DFT results

| crystal | symmetry | system | experimental value | method | remark | result |
|---|---|---|---|---|---|---|
| Ti3V3Al2C4 | P-3m1 | - | - | PET-MAD-S 1.6 (machine-learned potential) | - | shear modulus (Hill average) 129.9 GPa; Young's modulus (Hill average) 305.1 GPa; elastic constant C11 313.7 GPa; elastic constant C12 60.29 GPa; elastic constant C13 86.22 GPa; elastic constant C33 314.1 GPa |
| HfSi<sub>3</sub>C<sub>2</sub>Ge<sub>2</sub> | #156 | - | - | rev-vdW-DF2 | - | density 5.953 g/cm³; mean distance to the nearest neighbour 2.167 Å; lattice constant a 3.095 Å; lattice constant c 29.05 Å; mean distance from the Hf site to its first shell of neighbours 2.903 Å |
| NbPtSe<sub>2</sub>Te<sub>2</sub> | #10 | - | - | r2SCAN+rVV10 | - | density of states within about 0.2 eV of the Fermi level 0.657 states/eV per atom |
| rhombohedral germanium telluride | - | +1.6% biaxial strain in the (0001) plane | unstrained GeTe (rhombohedral, R3m): highest zone-centre phonon = 140 cm⁻¹ (A1 mode, Raman) | GGA-PBE | without LO-TO splitting | highest zone-center phonon 128 cm⁻¹ |
| β-TaNO | - | - | a = 4.967, b = 5.035, c = 5.183 Å (baddeleyite (monoclinic), 300 K, powder XRD, on the paper's own axes) | GGA-PBE | - | lattice constant a 5.004 Å; lattice constant b 5.062 Å; lattice constant c 5.222 Å; density 10.75 g/cm³; mean distance to the nearest neighbour 2.034 Å; β of the conventional cell 99.72 ° |
| In3Ga3AlP7 | R3m | - | - | PBE+D3(BJ) | - | electron effective mass 0.08 electron masses |
| strontium selenide | #225 | +2.4% shear strain between [001] and [110] | unstrained SrSe (Fm-3m): zone-centre TO phonon = 141 cm⁻¹ | LDA | without LO-TO splitting | highest zone-center phonon 145 cm⁻¹ |
| manganese phosphorus trisulfide | #12 | +0.8% biaxial strain in the (001) plane | - | optB88-vdW | - | volume 21 Å³ per atom |
| La<sub>2</sub>PtCdGe<sub>2</sub> | #187 | - | - | PET-OMAD-S (machine-learned potential) | - | shear modulus (Hill average) 36.37 GPa; Young's modulus (Hill average) 93.77 GPa; elastic constant C11 160.5 GPa; elastic constant C12 71.29 GPa; elastic constant C13 51.23 GPa; elastic constant C33 70.54 GPa |
| BSbO<sub>4</sub> | #152 | - | - | SevenNet-0 (machine-learned potential) | - | volume 12 Å³ per atom |
| PtNiGa<sub>2</sub> | #123 | -1.2% biaxial strain in the (001) plane | - | GGA-PBEsol | - | strain normal to the (001) plane 2.247 % |
| orthorhombic PtSi | Pnma | -1% uniaxial strain along [100] | - | PET-OMAD-S (machine-learned potential) | - | energy relative to the unstrained cell 0.637 meV/atom; uniaxial stress, positive in tension -1.389 GPa |
| Ga2S2Te | I41md | +3.6% biaxial strain in the (001) plane | - | GGA-PBEsol | doubtful | hole mass (harmonic mean over directions) 2.085 m_e |
| NiCu | #187 | - | - | MACE-MPA-0 (machine-learned potential) | - | volume 11 Å³ per atom |
| Cd<sub>2</sub>SnGeO<sub>6</sub> | #146 | on the lattice of Zn2SnGeO6 | - | GGA-PBEsol | - | bulk modulus 264 GPa |
| GeGa<sub>2</sub>S<sub>4</sub> | #119 | - | - | PET-OMat-S (machine-learned potential) | - | lowest optical phonon at the zone centre (negative if imaginary) -169.8 cm⁻¹ |
| SnYSbTe<sub>4</sub> | - | ultrathin sheet, on the lattice of SnBiSbTe4 | - | PBEsol+SOC | doubtful | electron affinity 5.5 eV |
| Ni<sub>4</sub>SiGe<sub>3</sub> | #8 | - | - | r2SCAN+rVV10 | - | calculated band gap 0.0 eV |
| GeSi<sub>4</sub>C<sub>5</sub> | #119 | - | - | GGA-PBEsol | - | lattice constant a 3.111 Å; lattice constant c 21.98 Å; density 3.826 g/cm³; mean distance to the nearest neighbour 1.897 Å; shortest distance from Si to its first shell of neighbours 1.886 Å; longest distance from Si to its first shell of neighbours 1.895 Å |
| InGa2P3 | P3m1 | - | - | GGA-PBE | without LO-TO splitting | highest zone-center phonon 357 cm⁻¹ |
| Sr2TiHfO6 | P4/mmm | - | - | SCAN | doubtful: it includes the strain energy of another functional's geometry | formation energy -3.6 eV per atom |
| BaH2 | Pnma | - | volume = 18.54 Å³/atom (diffraction) | PET-OMAD-S (machine-learned potential) | - | volume 18 Å³ per atom |
| NiAs-type CrTe | P63/mmc | -1% biaxial strain in the (0001) plane | unstrained CrTe (NiAs type, P63/mmc): ordered moment = 2.45 μB (for Cr) | GGA-PBEsol | - | density of states within about 0.2 eV of the Fermi level 0.739 states/eV per atom; mean Fermi velocity 3.614 10⁵ m/s; spin polarisation near the Fermi level 38.92 %; largest spin moment on one atom 2.973 μB; energy relative to the unstrained cell 1.664 meV/atom; mean in-plane stress, positive in tension -1.167 GPa |
| Mg<sub>2</sub>GdPtCd<sub>2</sub> | #189 | - | - | PBE+U | - | lattice constant a 10.14 Å; lattice constant c 4.445 Å |
| CdHgSe2 | P3m1 | - | - | HSE06+D3(BJ) | - | calculated band gap 0.6 eV |
| Zr<sub>2</sub>S<sub>3</sub>Se | #187 | - | - | GFN1-xTB (tight binding) | doubtful: it relaxed to a cell whose proportions differ from the given one's by over 8% | volume 22 Å³ per atom |
| KCNSe | Pbcm | - | - | vdW-DF | - | volume 25 Å³ per atom |
| orthorhombic cesium lead bromide | - | +2.4% biaxial strain in the (001) plane | CsPbBr3 (Pnma): a = 8.258 Å (powder XRD, on the paper's own axes); unstrained CsPbBr3 (orthorhombic, Pnma): density = 4.87 g/cm³ (300 K) | GGA-PBEsol | - | lattice constant a 9.910 Å; lattice constant b 4.651 Å; lattice constant c 16.32 Å; density 5.120 g/cm³; mean distance to the nearest neighbour 3.100 Å; shortest distance from Br to its first shell of neighbours 2.854 Å |
| HfNbO4 | Pmmn | at 8 GPa | - | GGA-PBEsol | doubtful | density of states within about 0.4 eV of the Fermi level 0.522 states/eV per atom |
| Sr<sub>2</sub>ZrSnO<sub>6</sub> | #87 | - | - | GGA-PBEsol | - | energy relative to the P4/mbm structure -9.48 meV/atom |
| MgCd<sub>3</sub>Zn<sub>2</sub>S<sub>6</sub> | #156 | -1.5% uniaxial strain along [1-100] | - | GGA-PBE | - | energy relative to the unstrained cell 0.990 meV/atom; uniaxial stress, positive in tension -0.836 GPa |
| orthorhombic ZnSiN2 | Pna21 | -3% uniaxial strain along [001] | - | PBE+D3 | - | hole mass (harmonic mean over directions) 1.051 m_e; energy relative to the unstrained cell 10.66 meV/atom; uniaxial stress, positive in tension -11.14 GPa |